Simulation summary

Within r²SCAN, KHgInO3 (P-1, No. 2) is found to have a volume per atom of 16.3 Å³ per atom.
ZrOsB (Pmma, No. 51) was studied in r²SCAN, where its modulus of rigidity equals 158.6 GPa and its elastic modulus equals 395 GPa.
CaThF6 (P-6m2, No. 187) was studied in HSE06, where its calculated minimum direct energy gap equals 7.83 eV and its ρ equals 6.13 g/cm³.
Within r²SCAN, BaFeI4 (P21/m, No. 11) is found to have an enthalpy of formation of -1.15 eV atom⁻¹.
Ti3Tc (Fm-3m) was studied in r²SCAN, where its enthalpy of formation equals -0.24 eV atom⁻¹.
rhombohedral CrCl3 (R-3) (u: 6.4, double counting: following, kelvin: 600) was studied in PBEsol+DMFT at 600 K with U = 6.4 eV, paramagnetic, where its gap in the paramagnetic DMFT spectral function equals 2.4 eV, its largest dynamically screened local magnetic moment along a single axis in the paramagnetic phase (DMFT) equals 3.1 μB and its largest instantaneous local magnetic moment along one axis from DMFT equals 3.22 μB. When CrCl3 (R-3) is measured, the optical gap is 1.76 eV (single crystal, low-temperature absorbance).
KCoO2 (P41212) was studied in r2SCAN+U, where its largest atomic magnetic moment equals 2.73 μB, its saturation magnetic polarisation Js equals 0.00 T and its energy of the lowest non-ferromagnetic order relative to the ferromagnetic state equals -254 meV per magnetic atom.
Within RPBE against the same mixture, half-Heusler ScPtSb (compare: mixture) is found to have an E_RPBE(compound) − E_RPBE(competing-phase mixture) of -241 meV atom⁻¹.
LiLu5Ti2O12 (P-1, No. 2) was studied in r2SCANh, where its volume per atom equals 11.4 Å³ per atom.
CsRb2F6 (P-3m1) was studied in PBE0, where its calculated minimum direct energy gap equals 4.93 eV, its ρ equals 2.99 g/cm³ and its decomposition energy ΔEd (compound minus competing phases) equals 56 meV atom⁻¹.
double perovskite Sr2TbRuO6 was studied in r²SCAN, where its largest altermagnetic band splitting equals 0.12 eV, its mean altermagnetic band splitting equals 0.015 eV and its energy gain of the most stable altermagnetic configuration over the lowest non-altermagnetic one equals 0.4 meV per magnetic atom.
Within r2SCAN+U+rVV10, GaV3O6 (P1, No. 1) is found to have a largest atomic magnetic moment of 1.50 μB, a saturation magnetic polarisation Js of 0.00 T and an energy of the lowest non-ferromagnetic order relative to the ferromagnetic state of -9 meV per magnetic atom.